Benchmark for SrPdGe3 (I4mm)

Debye temperature
- calculated, HSE06 hybrid DFT: 249.1 K
- calculated, PET-OMAD-S (machine-learned potential): 244 K
- calculated, DFT (PBEsol): 274.3 K
- calculated, r2SCAN meta-GGA: 262 K
- lab: 268 K (polycrystal, calorimetric, low-temperature heat capacity)

Band gap
- calculated, DFT-LDA: 0.00 eV
- calculated, BEEF-vdW: 0.00 eV
- calculated, r2SCAN meta-GGA: 0.00 eV
- calculated, DFT (PBEsol): 0.00 eV
- calculated, HSE06 hybrid DFT: 0.00 eV
- calculated, r²SCAN+rVV10: 0.00 eV
- calculated, N12: 0.00 eV
- lab: 0 eV (BaNiSn3 type, a metal, no gap)

Lattice constant a
- calculated, r2SCAN meta-GGA: 4.497 Å
- calculated, DFT (PBEsol): 4.463 Å
- lab: 4.468 Å (BaNiSn3 type, powder, X-ray Rietveld refinement)